DFT-HSE06 gives Na3Cu3Zn2NiO6 in P31m a largest spin moment on one atom of 1.656 μB. PBEsol+SOC predicts that CaCoNiSi2 in I-4 has a magnetic moment of 0.0 μB/atom. PET-MAD-S 1.6 (machine-learned potential) gives ordered InP0.5Sb0.5 in P3m1 a volume of 30 Å³/atom. GFN1-xTB (tight binding) predicts that Ag8Cu in P-3m1 has a lowest optical phonon at the zone centre (negative if imaginary) of 23.72 cm⁻¹. DFT-PBEsol predicts that CS2 (carbon disulfide) in P4_2/mnm (remark: doubtful: it includes the strain energy of another functional's geometry) has a formation energy of 0.4 eV/atom. HSE12 predicts that Zn5HgSe3Te3 in P3m1 (at 1 GPa) has an onset of strong absorption (10 per μm) of 3.466 eV, a reflectance at 589 nm of 22.74 %, a refractive index at 589 nm of 2.809, an extinction coefficient at 589 nm of 0.182, a refractive index at 193 nm of 2.458 and an extinction coefficient at 193 nm of 2.042. DFT-PBEsol predicts that Zr3MoRu2Si3 in Amm2 (uniaxially strained by -1.5% along [001]) has a volume of 16 Å³/atom. DFT-PBEsol predicts that Sc2PdNi3Al2 in P3m1 (remark: doubtful: the average over energy may be far from the value at the Fermi level itself, and can even change the other way) has a density of states within about 0.2 eV of the Fermi level of 0.716 states/eV per atom. PBEsol+SOC gives gamma′-Pt3Al (biaxial ε∥ = +1.6%, (110) plane) a density of states within about 0.2 eV of the Fermi level of 0.672 states/eV per atom and a mean Fermi velocity of 3.484 10⁵ m/s. PET-OMat-S (machine-learned potential) predicts that Mo2Fe3Al in P4/mmm has a volume of 13 Å³/atom. SevenNet-l3i5 (machine-learned potential) predicts that Hf3C2Sb in P6_3/mmc (biaxial ε∥ = +1.5%, (0001) plane) has an energy relative to the unstrained cell of 6.142 meV/atom and a mean in-plane stress, positive in tension of 4.011 GPa. DFT-PBEsol gives CuAlSe2 (copper aluminum diselenide) in Pmm2 an energy relative to the I-42d order of 10.52 meV/atom. DFT-PBEsol gives PdAuIn4 in P4/mmm a bulk modulus of 82 GPa. AM05 gives LiZnIn2 in R-3m a density of states within about 0.2 eV of the Fermi level of 0.376 states/eV per atom. r2SCAN+D3(BJ) predicts that Pd3TaTeSe7 in Pm (+2.4% uniaxial strain along [001]) has a density of states within about 0.4 eV of the Fermi level of 0.364 states/eV per atom. DFT-PBEsol predicts that Co10FeCu in Cm has a volume of 10 Å³/atom. EAM (force field) gives Au2Pb in Fd-3m (remark: without LO-TO splitting) a highest zone-center phonon of 128 cm-1. rigid-ion Morse (force field) gives MgGeO3 in R-3 (R-3 order with 62% unlike pairs) a volume of 10 Å³/atom. In experiments on MgGeO3 (C2/c), the volume is 10.88 Å³/atom (293 K, diffraction). MACE-MPA-0 (machine-learned potential) predicts that PtSiS in Pca2_1 has a bulk modulus of 147 GPa. MACE-MPA-0+D3(BJ) (machine-learned potential) predicts that MgZrS2 in P6_3/mmc has a formation energy of -1.6 eV/atom. DFT-r2SCAN gives MgBi2O6 in C2/m an electron effective mass of 0.20 m_e. DFT (LDA) gives TiMoSn2S8 in P2/m a density of states within about 0.4 eV of the Fermi level of 0.414 states/eV per atom. optB86b-vdW predicts that CrPt5 in P4/mmm has a density of states within about 0.2 eV of the Fermi level of 1.247 states/eV per atom, a spin polarisation near the Fermi level of 4.39 % and a largest spin moment on one atom of 0.428 μB. DFT (LDA) gives FeCdSi5 in Ama2 (remark: doubtful: it includes the strain energy of another functional's geometry) a formation energy of 0.1 eV/atom.